PdAs (space group Fm-3m) by r2SCAN → density 8.61 g cm⁻³, decomposition energy (negative if stable) 245 meV per atom, cohesive energy 3.60 eV per atom, total density of states (TDOS) at EF 0.52 per eV per atom
NaNi2GeO6 (space group P1) by r2SCAN+rVV10 (remark: the magnetic order is undecided) → maximum local moment m_max 0.80 Bohr magnetons, saturation magnetization 0.00 T, energy advantage of parallel spin alignment over the best alternative arrangement -1 meV per magnetic atom
Ba3Yb2O5Te (space group P4/mmm) by r2SCAN → density 7.10 g cm⁻³, decomposition energy (negative if stable) 0 meV per atom, cohesive energy 5.42 eV per atom
epsilon-titanium monoxide by r2SCAN+U → maximum local moment m_max 0.56 Bohr magnetons, saturation magnetization 0.00 T, absolute DOS spin polarization at EF 0.0 %, energy advantage of parallel spin alignment over the best alternative arrangement -23 meV per magnetic atom
Li2Cd(CO3)2 (space group R-3) by r2SCAN+D4 → mean atomic volume 10.2 Å³ per atom
Lu2YPt2 (space group P2_1/m) by r2SCAN → formation energy per atom -1.12 eV per atom
Be2MnI6 (space group Ibam) by r2SCAN+U+rVV10 → density 4.28 g cm⁻³, decomposition energy (negative if stable) 38 meV per atom
K3Fe2S4 (space group P1) by r2SCAN → maximum local moment m_max 3.37 Bohr magnetons, saturation magnetization 0.00 T, energy advantage of parallel spin alignment over the best alternative arrangement -185 meV per magnetic atom
Rb2NaMnCl6 (space group P2_1/c) by PBE+U → mean atomic volume 28.5 Å³ per atom
HfGeS3 (space group P2_1/m) by r2SCAN+rVV10 → inter-chain binding energy per unit length 314 meV/Å
CaZn2P2 (space group P-3m1) by DD-RSH-CAM with spin-orbit coupling → theoretical bandgap 1.60 eV
potassium bicarbonate (KHCO3) (space group P2_1/c) by PBE0 → magnetic moment 0.00 Bohr magnetons per atom
CsTl2BrF2 (space group P63/mmc) by r2SCAN+rVV10 → magnetic moment 0.00 Bohr magnetons per atom
Fr2CsYBr6 (space group I4/m) by r2SCAN+rVV10 → density 4.38 g cm⁻³
antiperovskite Sr3SbN (space group Pm-3m) by HSE06 → theoretical min. direct gap 0.96 eV, density 4.77 g cm⁻³, decomposition energy (negative if stable) -117 meV per atom [measured: band gap = 1.15 eV (powder, diffuse reflectance)]
lithium dichromate (Li2Cr2O7) (space group C2) by r2SCAN+rVV10 → magnetic moment 0.00 Bohr magnetons per atom
potassium ferrite (KFeO2) (space group I-4) by r2SCAN+U → magnetic moment 0.00 Bohr magnetons per atom
TiTaP (space group P-62m) by r2SCAN → magnetic moment 0.00 Bohr magnetons per atom
BaPtC2 (space group P4/nmm) by r2SCAN+rVV10 → bulk modulus 69 GPa
LiPd4P2 (space group Cmmm) by r2SCAN+rVV10 → mean atomic volume 15.1 Å³ per atom
ThSCl2 (space group Pnma), spin-paired calculation by r2SCAN+D4 → formation energy per atom -2.34 eV per atom
Fe4Al3CrO12 (space group R3) by r2SCAN+U → mean atomic volume 9.4 Å³ per atom
ZnNiMnO4 (space group Imma) by r2SCAN → density 5.73 g cm⁻³, decomposition energy (negative if stable) 18 meV per atom, cohesive energy 4.69 eV per atom
CsFe(CO3)2 (space group R-3) by HSE06 → theoretical min. direct gap 3.58 eV, density 3.62 g cm⁻³